## Al2SiS in I-42d, Se substituting for S, 10% Se
PBEsol results
theoretical widest gap near the Fermi level: 1.018 eV
theoretical gap between filled and empty levels: 1.018 eV

## ZnCs2P2Se6 in P-1, #2, substitutional Al impurity at the Zn site, 1 in 4
DD-RSH-CAM results
remark: doubtful
theoretical widest gap near the Fermi level: 1.763 eV

## CsGeO6I in P312, #149
BLYP results
theoretical widest gap near the Fermi level: 2.769 eV
theoretical gap between filled and empty levels: 2.769 eV

## NiAs-type MgTe in P63/mmc, #194, substitutional Ru impurity at the Mg site, 1 in 24
DD-r2SCANH results
theoretical widest gap near the Fermi level: 2.119 eV
theoretical gap between filled and empty levels: 2.119 eV
experiment: undoped MgTe (F-43m): band gap 3.6 eV

## GeSi11 in P31m, #157, neutral Li interstitial, 36-atom cell
HSE06 results
theoretical widest gap near the Fermi level: 0.874 eV
theoretical gap between filled and empty levels: 0.000 eV

## VZn2O4 in Imma, #74, substitutional Ga impurity at the Zn site (6-fold site), 1 in 8
r2SCAN50 results
remark: doubtful
theoretical widest gap near the Fermi level: 1.629 eV

## Ge2N2O in Cmc21, #36, substitutional Re impurity at the Ge site, 25% Re
HSE06 results
theoretical widest gap near the Fermi level: 1.586 eV
theoretical gap between filled and empty levels: 1.586 eV
net spin moment of the cell: 1 μB

## beta-FeSi2
HSE06 results
theoretical widest gap near the Fermi level: 1.614 eV
theoretical gap between filled and empty levels: 1.614 eV
experiment: band gap 0.86 eV (β, quasidirect)

## ordered Cd0.625Zn0.375Se in Cm, #8, neutral Zn self-interstitial, 32-atom cell
HISS results
theoretical widest gap near the Fermi level: 0.831 eV
theoretical gap between filled and empty levels: 0.831 eV

## Fe2NaK3O8 in P-3m1, #164, substitutional Co impurity at the Fe site, 1 in 6
DD-RSH-CAM results
remark: doubtful: the run may have ended in a false, metastable or unconverged electronic or spin state
theoretical widest gap near the Fermi level: 2.383 eV
theoretical gap between filled and empty levels: 0.000 eV
net spin moment of the cell: 11 μB

## monoclinic TaBiBa2O6, substitutional As impurity at the Bi site, 1 in 4
DD-r2SCANH results
theoretical widest gap near the Fermi level: 4.681 eV
theoretical gap between filled and empty levels: 4.681 eV
experiment: TaBiBa2O6 (R-3): band gap 3.2 eV (film, 40 nm, optical absorption)

## AgC4NH3I in P-1, #2, substitutional Ga impurity at the C site (site 3 of 4), 1 in 16
r2SCAN+D4 results
theoretical widest gap near the Fermi level: 1.075 eV
theoretical gap between filled and empty levels: 0.513 eV
experiment: undoped AgC4NH3I (P-1): optical gap 2.92 eV (powder, diffuse reflectance)

## Mg3MnO4 in Pmmm, N substituting for O (site 1 of 3), 1 in 16
r2SCAN results
theoretical widest gap near the Fermi level: 2.545 eV
theoretical gap between filled and empty levels: 0.000 eV

## beta-GaSe in P63/mmc, #194
HSE06+D3(BJ) results
theoretical widest gap near the Fermi level: 1.907 eV
theoretical gap between filled and empty levels: 1.907 eV
experiment: band gap 2.09 eV (hexagonal)

## TiSi4C5 in I-4, neutral Si-on-C antisite (next to 3 Si and 1 Ti), 40-atom cell
TASK results
theoretical widest gap near the Fermi level: 1.546 eV
theoretical gap between filled and empty levels: 1.546 eV

## Ag2NaPS4 in I-42m, #121, neutral vacant Ag site, 32-atom cell
HSE06 results
theoretical widest gap near the Fermi level: 2.808 eV
theoretical gap between filled and empty levels: 0.000 eV

## orthorhombic BeSiN2 in Pna21, Zn substituting for Si, 1 in 8
HSE06 results
theoretical widest gap near the Fermi level: 5.011 eV
theoretical gap between filled and empty levels: 0.895 eV
net spin moment of the cell: 2 μB
largest spin moment on one atom: 0.430 μB

## SnCu2BaS4 in P3121, #152
DD-r2SCANH results
theoretical widest gap near the Fermi level: 1.671 eV
theoretical gap between filled and empty levels: 1.671 eV
experiment: band gap 1.88 eV (UV-vis diffuse reflectance)

## langasite Ba3Fe3Si2TaO14, neutral Ta-on-Si antisite, 46-atom cell
DD-r2SCANH results
remark: not the ground state
theoretical widest gap near the Fermi level: 3.020 eV
theoretical gap between filled and empty levels: 1.236 eV
net spin moment of the cell: 29 μB
largest spin moment on one atom: 4.042 μB

## MgSiO3 ilmenite, substitutional Fe impurity at the Si site, 25% Fe
HSE06 results
remark: doubtful: the result may owe much to the strain of another method's geometry
theoretical widest gap near the Fermi level: 3.128 eV
theoretical gap between filled and empty levels: 3.128 eV
experiment: undoped MgSiO3 (enstatite, Pbca): band gap 8.8 eV (300 K, normal-incidence specular reflectance)

## Zn3Cd3S4Se2 in P-4m2, #115
r2SCAN+D3(BJ)-ATM results
theoretical widest gap near the Fermi level: 1.669 eV
theoretical gap between filled and empty levels: 1.669 eV

## Al7PAs6 in Cm, #8
LDA results
theoretical widest gap near the Fermi level: 1.333 eV
theoretical gap between filled and empty levels: 1.333 eV

## TiZnF6 in P-31c, #163, substitutional Al impurity at the Ti site, 1 in 6
PBEsol+U results
theoretical widest gap near the Fermi level: 4.704 eV
theoretical gap between filled and empty levels: 0.000 eV

## Zn6Mg2S7Se in P3m1, #156, substitutional Au impurity at the Zn site (site 3 of 6), 1 in 18
r2SCAN results
theoretical widest gap near the Fermi level: 1.609 eV
theoretical gap between filled and empty levels: 0.000 eV

## TaNbO5 in P21/m
LDA results
theoretical widest gap near the Fermi level: 2.151 eV
theoretical gap between filled and empty levels: 2.151 eV

## Ta2ScLuO8 in P2, #3
mBJ results
theoretical widest gap near the Fermi level: 5.149 eV
theoretical gap between filled and empty levels: 5.149 eV

## NbKO3 in Amm2, #38, substitutional S impurity at the O site (5-fold site), 16.7% S
LC-ωPBE results
theoretical widest gap near the Fermi level: 7.277 eV
theoretical gap between filled and empty levels: 7.277 eV

## Bi2Ge3O9 in P63/m, #176, substitutional B impurity at the Ge site, 1 in 6
DD-r2SCANH results
remark: doubtful
theoretical widest gap near the Fermi level: 3.576 eV

## FeC6N6H8O2 in C2/m, #12
LDA results
theoretical widest gap near the Fermi level: 1.042 eV
theoretical gap between filled and empty levels: 0.000 eV

## RbBS3 in P21/c, #14, substitutional Cs impurity at the Rb site, 1 in 8
vdW-DF2 results
theoretical widest gap near the Fermi level: 2.369 eV
theoretical gap between filled and empty levels: 2.369 eV

## hexagonal BiPO4 in P3121, #152, substitutional Si impurity at the P site, 1 in 6
r2SCANh results
theoretical widest gap near the Fermi level: 4.945 eV
theoretical gap between filled and empty levels: 0.000 eV
net spin moment of the cell: 1 μB
largest spin moment on one atom: 0.147 μB
experiment: undoped BiPO4 (phase not stated): band gap 4.2 eV (approximate value)

## ordered AlP0.25As0.75 in P3m1, #156
WC results
theoretical widest gap near the Fermi level: 1.576 eV
theoretical gap between filled and empty levels: 1.576 eV